Calculated properties

compound & symmetry & system & experiment & functional & remark & result \\
\hline
Co21NiPt2 intermetallic & Immm & at 1.5 GPa & - & EAM (force field) & - & average volume per atom 11.3 Å3/atom \\
In4AlP3Sb2 & Imm2 & at 4 GPa & - & GGA-PBEsol & - & average volume per atom 26.1 Å3/atom \\
LaAuGa6 & P4/mmm & -3% biaxial strain in the (001) plane & - & PET-OMAD-S (machine-learned potential) & - & average volume per atom 19.0 Å3/atom \\
tin oxide (Sn3O4) & P2_1/c & -1.5% uniaxial strain along [001] & - & LAK & - & calculated minimum direct energy gap 2.445 eV \\
NbMo3Se5Te3 & P3m1 & - & - & rVV10 & - & net magnetic moment μ 0.05 μB per atom \\
cubic ScB12 & - & - & - & SCAN+rVV10 & - & density of states within about 0.4 eV of the Fermi energy 0.077 states/eV per atom \\
strontium scandium oxide (Sr2Sc2O5) & P4/mmm & - & - & MS2 & doubtful & directional harmonic mean hole mass ⟨1/mh*⟩⁻¹ 1.162 m₀ \\
gold tantalum telluride (Au3TaTe4) & P-42m & -1% biaxial strain in the (001) plane & - & MACE-MPA-0 (machine-learned potential) & doubtful: it relaxed to a cell whose proportions differ from the given one's by over 8% & E_strain 0.708 meV atom⁻¹; average of the two in-plane principal stresses (tension taken as positive) -0.364 GPa \\
FeRuPt4Ni4 intermetallic & P4mm & +0.75% biaxial strain in the (110) plane & - & HSE06 hybrid DFT & - & calculated band gap Eg 0.00 eV \\
In3NP2 & P3m1 & +1.6% biaxial strain in the (0001) plane & - & GGA-PBEsol & - & average volume per atom 22.4 Å3/atom \\
KAg3ZrSe2S2 & Cmm2 & +2% biaxial strain in the (001) plane & - & GGA-PBEsol & - & average electron effective mass 0.28 m₀ \\
MnP-type WP & Pnma & - & - & HSE06 hybrid DFT & - & density of states within about 0.2 eV of the Fermi energy 0.287 states/eV per atom \\
Co4RuAl3 & P4mm & - & - & r2SCAN meta-GGA & - & density of states within about 0.2 eV of the Fermi energy 0.533 states/eV per atom; spin polarization near EF -42.15 %; largest on-site spin moment 2.208 μ_B \\
Sc4YN5 & I4/m & - & - & r2SCAN meta-GGA & - & heat of formation -2.13 eV/atom \\
CrCo4Ga3 intermetallic & P4/mmm & - & - & DFT-LDA & without LO-TO splitting & highest Γ-point phonon frequency 305 1/cm \\
sodium manganese fluoride (Na2MnF6) & P-31m & spins alternating (11-20) planes & - & r2SCAN meta-GGA & - & net magnetic moment μ 0.00 μB per atom \\
PdNO2F6 & Cmmm & - & - & vdW-DF-C09 & - & density of states within about 0.2 eV of the Fermi energy 0.700 states/eV per atom; spin polarization near EF -45.61 %; largest on-site spin moment 0.313 μ_B \\
PbMgSn2S4 & Cmmm & - & - & HSE06 hybrid DFT & - & average volume per atom 23.2 Å3/atom \\
Ta2VO6 & P42/mnm & +1% biaxial strain in the (100) plane & - & r2SCAN meta-GGA & not the ground state & calculated band gap Eg 0.28 eV \\
vacancy-ordered double perovskite Rb2PtCl6 & Fm-3m & - & volume = 26.82 Å³/atom (diffraction) & CHGNet 0.3.0 (machine-learned potential) & - & average volume per atom 29.2 Å3/atom \\
HgCdSeTe & P3m1 & - & - & r2SCAN meta-GGA & - & calculated density 6.660 g/cm³; average nearest-neighbor distance 2.737 Å; lattice constant a 4.506 Å; cell length c 14.74 Å; mean distance between the cadmium site and the 4 closest atoms 2.780 Å \\
Zn5SeTe4 & Cm & +2% uniaxial strain along [001] & - & GW (G0W0 from r2SCAN) & - & calculated minimum direct energy gap 2.220 eV \\
SrPtGe3 & I4mm & -1.5% biaxial strain in the (001) plane & - & r2SCAN meta-GGA & - & density of states within about 0.2 eV of the Fermi energy 0.309 states/eV per atom; E_strain 3.593 meV atom⁻¹; average of the two in-plane principal stresses (tension taken as positive) -1.863 GPa \\
Rb3KMg2Pb2 intermetallic & Pm & - & - & GGA-PBEsol & - & density of states within about 0.2 eV of the Fermi energy 0.302 states/eV per atom \\